DFT results

When ZrTaNb4N6 (zirconium tantalum niobium nitride) [P-6m2, no. 187] is calculated with DFT (LDA), the volume is 10.6 Å³ per atom.
When PtCoO2 [R-3m] is calculated with DFT (LDA), the volume is 9.8 Å³ per atom.
When Mn2N [P63/mmc] (at 6 GPa) is calculated with LAK, the volume is 8.8 Å³ per atom.
When ordered Sc0.25Al0.75N [Amm2, no. 38] is calculated with optPBE-vdW, the volume is 12.1 Å³ per atom.
When MgCd2ZnSO3 [Pm, no. 6] (+1.6% uniaxial strain along [010]) is calculated with HSE12s, the volume is 15.7 Å³ per atom.
When Sr2BiBr [R-3m] is calculated with HISS, the volume is 38.1 Å³ per atom.
When Sc2InY3N6 (scandium indium yttrium nitride) [P-3m1, no. 164] is calculated with GAM, the volume is 13.6 Å³ per atom.
As measured, HfPtSi (Pnma) has a volume of 15.91 Å³/atom (diffraction). When HfPtSi [Pnma] is calculated with PET-OMAD-S (machine-learned potential), the volume is 15.8 Å³ per atom.